First-principles data

CdZnS2 [P-4m2] (-4.5% uniaxial strain along [100]) was studied in r²SCAN, where its softest optical mode frequency at q = 0 (negative if unstable) equals 68.13 cm-1.
natrite (sodium carbonate) (uniaxial strain ∥ [001]: +3%) was studied in PBE+D3, where its calculated minimum direct band gap equals 4.040 eV.
the copper cadmium sulfide CuCdS2 [P-4m2] (at the lattice parameters of CuZnS2) was studied in r²SCAN, where its DOS within ~0.2 eV of EF equals 0.649 states/eV per atom and its mean carrier speed at the Fermi energy equals 3.550 10⁵ m/s.
KNaCl2 [P-3m1] (+1.5% biaxial strain in the (0001) plane) was studied in PBEsol, where its harmonic mean of the directional hole effective masses equals 1.535 m_0.
intermetallic Fe2CoPt [Pmm2] was studied in PBE, where its DOS within ~0.4 eV of EF equals 0.693 states/eV per atom, its spin polarization P close to the Fermi level equals -53.05 % and its largest on-site spin moment equals 2.883 μB.
the cobalt iron boride CoFeB [Ima2] was studied in AM05, where its DOS within ~0.2 eV of EF equals 0.762 states/eV per atom, its spin polarization P close to the Fermi level equals -27.57 % and its largest on-site spin moment equals 1.935 μB.
the strontium zirconium titanium oxide Sr3ZrTi2O9 [P-3m1] was studied in optB86b-vdW, where its calculated minimum direct band gap equals 2.506 eV.
Within r²SCAN, HfTiN2 [P4/mmm] is found to have an average volume per atom of 10.6 Å3/atom.
Pb7SSe3Te3 [Cm] (under +1.5% shear between [100] and [010]) was studied in r²SCAN (remark: doubtful: the cells may differ in a second way, such as a distortion that only some of them made, so their differences needn't come from the stated change), where its average nearest-neighbor distance equals 2.999 Å, its shortest Se–X distance (X in the first shell) equals 2.972 Å and its largest Se–ligand distance in the first coordination shell equals 3.365 Å.
WReSe3Te [P3m1] was studied in PBEsol (remark: doubtful: it includes the strain energy of another functional's geometry), where its formation energy per atom equals -0.13 eV per atom.
the scandium gallium nitride Sc2GaN3 [P-3m1] (under an applied pressure of 3 GPa) was studied in PBE, where its cell parameter a equals 3.146 Å, its lattice constant c equals 7.550 Å, its crystallographic density Dx equals 5.175 g/cm³, its average nearest-neighbor distance equals 2.199 Å and its avg. NN distance at the Ga site (6 neighbors) equals 2.172 Å.
the sodium platinum oxide Na2PtO2 [Immm] (uniaxial strain ∥ [001]: +1%) was studied in PBE, where its cell parameter a equals 3.168 Å, its length of lattice vector b equals 4.632 Å, its lattice constant c equals 9.679 Å, its crystallographic density Dx equals 6.385 g/cm³, its average nearest-neighbor distance equals 2.180 Å and its shortest O–X distance (X in the first shell) equals 2.070 Å. Measurements on Na2PtO2 (Immm) find a = 3.119, b = 4.585, c = 9.588 Å (diffraction, on the paper's own axes).
the tungsten hafnium tin telluride W2HfSnTe8 [C2/m] was studied in PBEsol, where its crystallographic density Dx equals 8.149 g/cm³, its average nearest-neighbor distance equals 2.756 Å, its cell parameter a equals 12.93 Å, its length of lattice vector b equals 7.293 Å, its lattice constant c equals 8.532 Å and its β (conventional cell) equals 121.4 °.
sphalerite zinc telluride was studied in PBE+D3(BJ), where its average volume per atom equals 29.0 Å3/atom. In experiments on ZnTe (F-43m), the volume is 28.08 Å³/atom (diffraction).
Within PBE, PtAuSn8 [C222] (+1.2% biaxial strain in the (010) plane) (remark: doubtful) is found to have a DOS within ~0.2 eV of EF of 0.446 states/eV per atom.
Within CHGNet 0.3.0 (machine-learned potential), NaO4I [I41/a] (uniaxial strain ∥ [110]: +1.2%) is found to have a softest optical mode frequency at q = 0 (negative if unstable) of 68.16 cm-1.
Within r²SCAN, the thorium silicide Th3Si2 [P4/mbm] (biaxially strained by +2% in the (100) plane, cell otherwise fixed) is found to have a softest optical mode frequency at q = 0 (negative if unstable) of 64.83 cm-1.
Li2BiVO6 [P4/m] was studied in r²SCAN, where its average volume per atom equals 11.1 Å3/atom.
CdMnSeTe [Cm] was studied in HSE06, where its net spin moment equals 0.00 μB/atom.
Within r2SCAN+D3(BJ), ordered MoS0.75SeTe0.25 [Cm] (uniaxially strained by +1.6% along [010], zero transverse strain) is found to have a harmonic mean of the directional hole effective masses of 0.941 m_0, a strain energy per atom of 2.770 meV/atom and a uniaxial stress (tension positive) of 2.901 GPa.
Within GFN1-xTB (tight binding), the tin lead silicide Sn2PbSi5 [Cmm2] (remark: without LO-TO splitting) is found to have a highest-frequency Γ mode without LO–TO splitting of 438 cm-1.
Within EAM (force field), FePtAuNi [Pmmm] (remark: not the ground state) is found to have a bulk modulus B of 181 GPa.
Within LDA, Cs2AgScCl6 [P4/mmm] (+1.5% biaxial strain in the (001) plane) is found to have an average volume per atom of 27.1 Å3/atom.
Within PBE, ordered PbS0.25Se0.75 [Pmmm] is found to have a calculated band gap Eg of 0.19 eV.